Formula  Symmetry  System  Method  Result  experiment
dihafnium nitride  P42/mnm, No. 136  -  WC  DOS near E_F (about ±0.2 eV) 0.418 states/eV per atom  -
YTaO4  P21  +0.5% biaxial strain in the (010) plane  PBE  mean atomic volume 12 Å^3/atom  unstrained YTaO4 (P2/c): volume = 12.22 Å³/atom (diffraction)